First-principles data

[PET-OMat-S (machine-learned potential)] NiRuHf2 (P4/mmm, tetragonal) (remark: without LO-TO splitting): top zone-centre optical mode = 179 cm-1
[SevenNet-l3i5 (machine-learned potential)] CdCaBaTe3 (Cmcm, orthorhombic) (remark: without LO-TO splitting): top zone-centre optical mode = 152 cm-1
[PET-OMat-S (machine-learned potential)] NiZnP (P4/nmm, tetragonal): elastic stiffness constant C44 = 57.08 GPa, polycrystalline Poisson's ratio ν (Hill average) = 0.323, longitudinal sound velocity v_l (polycrystalline) = 5.361 km s⁻¹, aggregate shear-wave velocity V_S = 2.739 km s⁻¹, θ_D^el = 384.7 K
[DFT-HSE06] SrO3 (Aea2, orthorhombic), under 5 GPa pressure: calculated minimum direct band gap = 4.572 eV
[DFT-r2SCAN] rhombohedral aluminum fluoride: G_VRH = 70.60 GPa, E_Hill = 141.9 GPa, elastic stiffness constant C11 = 123.1 GPa, elastic stiffness constant C12 = -43.37 GPa, elastic stiffness constant C13 = 36.92 GPa, elastic stiffness constant C33 = 193.6 GPa
[DFT-r2SCAN] lithium tantalate (LiTaO3) (P-1, triclinic): mean electronic dielectric constant ε_∞ = 3.608, mean long-wavelength refractive index = 1.899 [expt.: LiTaO3 (R3c): electronic permittivity 4.5 (single crystal, in the basal plane, 300 K, infrared reflectivity fit), refractive index 2.18 (single crystal, at 633 nm, listed as n0)]
[DFT-HSE06] ZnTaMg (P4/nmm, tetragonal): formation energy = 0.03 eV per atom
[DFT-PBEsol] AlB2PAs2 (Imm2): hole conductivity effective mass (directional harmonic mean) = 0.258 mₑ, G_VRH = 82.62 GPa, E_Hill = 200.5 GPa, polycrystalline Poisson's ratio ν (Hill average) = 0.213, calculated Vickers hardness (empirical relation) = 12.48 GPa
[DFT-PBEsol] W2Ru2CuAl3 (P4mm): frequency of the lowest Γ-point optical mode (negative values denote imaginary frequencies) = 106.4 cm-1, basal-plane ρ_e-ph at 300 K = 43.66 uOhm cm, phonon-limited electrical resistivity ρ_c at 300 K = 78.61 uOhm cm, electron-phonon coupling strength λ = 0.703, mean free path of electrons at 300 K = 2.673 nm
[SevenNet-0 (machine-learned potential)] AuCa2O2Br (R-3m, rhombohedral): G_VRH = 21.01 GPa, E_Hill = 56.20 GPa, elastic stiffness constant C11 = 89.16 GPa, elastic stiffness constant C12 = 40.77 GPa, elastic stiffness constant C13 = 35.46 GPa, elastic stiffness constant C33 = 119.0 GPa
[BEEF-vdW] lithium nitride (Li3N) (Pm-3m, cubic), +1% axial strain in the [001] direction: strain energy per atom = 0.374 meV/atom, σ_uniaxial (tensile > 0) = 1.127 GPa
[DFT-r2SCAN] W2TaMo3 (Cmm2): electron-phonon coupling strength λ = 0.282, mean free path of electrons at 300 K = 16.80 nm
[r²SCAN+SOC] GaNb2Hf2 (I4/mmm, tetragonal): formation energy = -0.24 eV per atom
[DFT (LDA)] Co2YP2 (Fmmm, orthorhombic): V/N = 13.1 Å³/atom
[LAK] zinc telluride (ZnTe) (P6422, hexagonal), +0.75% axial strain in the [0001] direction: V/N = 27.6 Å³/atom [expt.: unstrained ZnTe (F-43m): volume 28.08 Å³/atom (diffraction)]
[DFT-r2SCAN] HfCrPt4 (Pmmm), on the lattice of HfMoPt4 (remark: doubtful; without LO-TO splitting): top zone-centre optical mode = 196 cm-1
[SevenNet-l3i5 (machine-learned potential)] W2AlC2 (Immm, orthorhombic) (remark: doubtful: it relaxed to a cell whose proportions differ from the given one's by over 8%): G_VRH = 71.49 GPa, E_Hill = 195.5 GPa, polycrystalline Poisson's ratio ν (Hill average) = 0.368, longitudinal sound velocity v_l (polycrystalline) = 5.371 km s⁻¹, aggregate shear-wave velocity V_S = 2.458 km s⁻¹, θ_D^el = 362.7 K
[DFT-PBEsol] AlTiW2 (P42/mmc, tetragonal): bulk modulus = 215 GPa
[DFT-PBEsol] HgCdMgS3 (Imm2, orthorhombic): V/N = 24.2 Å³/atom
[DFT-PBEsol] rock-salt aluminum nitride, (001) biaxial strain, ε = -3.6%: total (electronic + ionic) dielectric constant = 20.6 [expt.: unstrained AlN (wurtzite, P63mc): static permittivity 8.5 (300 K)]
[HISS] ScInO3 (R32, rhombohedral): calculated minimum direct band gap = 5.674 eV
[DFT-r2SCAN] ZrAuAl (P63mc), on the lattice of ZrAuGa: avg. NN distance r_NN = 2.669 Å, Al-site bond length averaged over the 10 nearest neighbours = 2.879 Å
[DFT-PBEsol] WCu2Br6 (R-3, rhombohedral) (remark: doubtful: a missing or small moment may come from starting with too little spin, or none): N(E) within ~0.2 eV of E_F = 0.969 states/eV per atom, max. atomic spin moment m_s = 0.000 Bohr magnetons
[DFT-PBEsol] ordered Rb0.5Na0.5TlBr0.5Cl1.5 (Pm, monoclinic) (remark: doubtful): hole conductivity effective mass (directional harmonic mean) = 1.609 mₑ